Q: What does MACE-MPA-0 (machine-learned potential) give for hexagonal PdCsH3 (P6_3/mmc, no. 194)?
A: The polycrystalline shear modulus in the Voigt-Reuss-Hill approximation is 10.45 GPa, the E_VRH is 27.92 GPa, the c11 is 37.89 GPa, the c12 is 18.48 GPa, the c13 is 7.03 GPa and the c33 is 141.4 GPa.

Task: estimate the HSE06 result for In2Ge2S7 (Fd-3m).
Answer: formation energy -0.15 eV atom⁻¹

Task: estimate the PBEsol result for tetragonal Ag4Rb3KSe4 (I4mm, no. 107).
Answer: volume 26.6 Å³ per atom

Task: estimate the HSE06 result for tetragonal dicobalt boride (I4/mcm, no. 140) (-0.8% biaxial strain in the (001) plane).
Answer: electronic density of states near the Fermi level (within about 0.2 eV) 0.183 states/eV per atom, spin polarization P close to the Fermi level -25.45 %, maximum site-projected spin moment 1.641 μ_B, strain energy 1.463 meV/atom and direction-averaged in-plane stress σip (positive for tension) -3.996 GPa
Experimentally, unstrained Co2B (tetragonal I4/mcm) has an ordered moment of 0.76 μB (for Co, magnetization).

Q: What does PBEsol give for trigonal SnGeSiO6 (P312, no. 149) (-1.5% biaxial strain in the (0001) plane)?
A: The volume is 9.5 Å³ per atom.

Q: What does vdW-DF-cx give for rhombohedral Ga2In2AsP3 (R3m, no. 160) (remark: doubtful: it includes the strain energy of another functional's geometry)?
A: The ΔE_mix vs. R-3m InGaP2 and R-3m InGaAs2 is 4.619 meV/atom.

Task: estimate the r²SCAN result for tetragonal CdHgC4N4S4 (I-4, no. 82) (-1.5% uniaxial strain along [100]).
Answer: εs 6.7

Task: estimate the SCAN result for hexagonal Si5C (P-6m2, no. 187) (-3% uniaxial strain along [1-100], other dimensions held).
Answer: electronic density of states near the Fermi level (within about 0.4 eV) 0.115 states/eV per atom

Q: What does MACE-MPA-0 (machine-learned potential) give for monoclinic Ga2In3P4Sb (Cm, no. 8)?
A: The lowest optical-branch frequency at the BZ center (negative for an imaginary mode) is 58.98 cm⁻¹.

Task: estimate the r²SCAN result for orthorhombic Zr3SiSe (Cmcm, no. 63) (+0.8% biaxial strain in the (001) plane).
Answer: lowest optical-branch frequency at the BZ center (negative for an imaginary mode) 79.44 cm⁻¹

Task: estimate the AM05 result for hexagonal Zn4Au2GeSi (P-6m2, no. 187) (remark: doubtful).
Answer: electronic density of states near the Fermi level (within about 0.2 eV) 0.430 states/eV per atom

Task: estimate the HSE06 result for YScAu2Ge2 (P3m1) (+0.8% biaxial strain in the (0001) plane).
Answer: strain energy 1.959 meV/atom and direction-averaged in-plane stress σip (positive for tension) 1.998 GPa

Q: What does PBEsol give for hexagonal InAg5 (P-62m, no. 189)?
A: The density is 10.46 g/cm3, the average nearest-neighbour interatomic distance is 2.894 Å, the length of lattice vector a is 5.023 Å, the c-axis lattice parameter is 4.756 Å and the average of the 12 shortest interatomic distances from the Ag site is 2.903 Å.

Task: estimate the SevenNet-l3i5 (machine-learned potential) result for monoclinic In2CdGeSbAs3 (Cm, no. 8) (remark: without LO-TO splitting).
Answer: maximum zone-center phonon frequency (no LO-TO splitting) 220 cm⁻¹

Q: What does MACE-MPA-0 (machine-learned potential) give for rhombohedral Cu2MgSr (R-3m, no. 166)?
A: The polycrystalline shear modulus in the Voigt-Reuss-Hill approximation is 17.45 GPa, the E_VRH is 44.80 GPa, the c11 is 71.97 GPa, the c12 is 37.40 GPa, the c13 is 13.75 GPa and the c33 is 50.38 GPa.

Task: estimate the optB88-vdW result for trigonal La2BaSe3 (P-3m1, no. 164).
Answer: formation energy -2.16 eV atom⁻¹

Task: estimate the AM05 result for rhombohedral ScLiSe2 (R-3m, no. 166).
Answer: harmonic mean of the directional hole effective masses 0.374 m₀

Q: What does HSE06 give for orthorhombic CdAuCsSe2 (Cmme, no. 67) (+1.5% biaxial strain in the (001) plane, other dimensions held)?
A: The calculated bandgap energy is 2.68 eV.

Q: What does WC give for Heusler GaCo2Ti (+3% biaxial strain in the (001) plane)?
A: The electronic density of states near the Fermi level (within about 0.2 eV) is 0.552 states/eV per atom, the mean Fermi speed is 2.408 10⁵ m/s, the spin polarization P close to the Fermi level is 48.53 % and the maximum site-projected spin moment is 0.552 μ_B.

Q: What does optB86b-vdW give for orthorhombic Al2GaAs3 (Imm2, no. 44) (at 4 GPa)?
A: The calculated bandgap energy is 1.36 eV.

Task: estimate the PET-OMAD-S (machine-learned potential) result for orthorhombic K3CsCl4 (Cmmm, no. 65) (+4.5% biaxial strain in the (010) plane, other dimensions held).
Answer: strain energy 15.37 meV/atom and direction-averaged in-plane stress σip (positive for tension) 1.381 GPa

Q: What does HSE06+D3(BJ) give for trigonal GaAsSiTe (P3m1, no. 156)?
A: The formation energy is -0.15 eV atom⁻¹.

Task: estimate the HSEsol result for galena (lead monosulfide) (+3% uniaxial strain along [110]).
Answer: calculated bandgap energy 0.50 eV
Experiment gives unstrained PbS (NaCl type, Fm-3m) a band gap of 0.42 eV.

Q: What does HSE06 give for tetragonal PtRh2Co (I-4m2, no. 119) (on the lattice of RuRh2Pt) (remark: doubtful: the run may have ended in a false, metastable or unconverged electronic or spin state; without LO-TO splitting)?
A: The maximum zone-center phonon frequency (no LO-TO splitting) is 247 cm⁻¹.